C2H7N3Se2 (P-1) | HSE06+D3(BJ) (remark: doubtful) | direction-averaged hole mass m_h (harmonic mean) 2.685 m_0
In3B2AsSb4 (Imm2) | rev-vdW-DF2 | D(E) averaged from about 0.2 eV below to about 0.2 eV above E_F 0.153 states/eV per atom
C8H7IO2Ru (P-1) | rVV10 | volume per atom 12 Å3/atom; vs measured: volume = 12.93 Å³/atom (150 K, diffraction)
HgBe7S5Se3 (P3m1) | HSE | E_onset (α = 10 μm⁻¹) 4.663 eV | optical reflectance for 589 nm light 18.22 % | real part of the complex refractive index at 589 nm 2.488 | optical constant k at λ = 589 nm 0.059 | real part of the complex refractive index at 193 nm 3.384 | optical constant k at λ = 193 nm 0.804
AlGa2N3 (Cmc21) | GGA-PBEsol | direction-averaged hole mass m_h (harmonic mean) 0.547 m_0
CoAu5Al2Bi2 (P3m1) | WC | D(E) averaged from about 0.2 eV below to about 0.2 eV above E_F 0.451 states/eV per atom
Fe3Cd2B2 (Cmmm) | GGA-PBEsol | volume per atom 12 Å3/atom
Fe5Co6Pb (Immm) | MACE-MPA-0 (machine-learned potential) | K_0 192 GPa
CrMoPt6 (P-6m2) | HISS | spin polarization near the Fermi level 7.46 % | maximum local spin moment 3.553 μ_B
TiV3C2N2 (P-6m2) | r²SCAN | magnetic moment per atom 0.4 μB per atom
Ni5IrGe3 (Amm2) | r²SCAN | formation energy -0.2 eV atom⁻¹
ordered PbS0.4Se0.2Te0.4 (I4mm), at a pressure of 2 GPa | PET-OMAD-S (machine-learned potential) | volume per atom 28 Å3/atom
Cr2Ru (P-3m1) | r²SCAN+rVV10 (remark: doubtful) | volume per atom 13 Å3/atom
VTi2Si3C6 (P3m1), [11-20] axis strained uniaxially by +1% | HSE | calculated energy band gap 0.0 eV
HfTa3V4 (Cmmm), on the lattice of HfTa3Nb4 | r²SCAN | D(E) averaged from about 0.2 eV below to about 0.2 eV above E_F 1.795 states/eV per atom
TlSb2 (P6/mmm) | MACE-MPA-0 (machine-learned potential) | formation energy 0.1 eV atom⁻¹